Simulation summary

Compound  Space group  Theory  Result  experiment
Cs2(N3)Br  I4/mmm  r2SCAN+rVV10  mean atomic volume 27.5 Å^3/atom  -
Mo2Ga2C  P63/mmc  DFT (r2SCAN)  B0 166 GPa  bulk modulus 139 GPa (synchrotron X-ray diffraction in a diamond anvil cell)
K4Hf3Ti9N16  Pm  DFT (r2SCAN)  mean atomic volume 11.8 Å^3/atom  -
BaAc2GeSe2(103) slab  Pmmn  r2SCAN+rVV10  WF 2.92 eV  -
HfAu3  I4/mmm  DFT (r2SCAN)  mean atomic volume 18.0 Å^3/atom  -
Ba2ZnAlF9  Pnma  hybrid DFT (HSE06)  calculated direct gap Eg^dir 8.36 eV  -
ordered HfTa0.5Nb0.5C2(001) slab  Imma  DFT (r2SCAN)  surface energy per unit area 1.75 J/m²  -
Ca3Si2Se6  C2/m  DFT (r2SCAN)  shear modulus 19 GPa; Young's modulus (Y) 48 GPa  -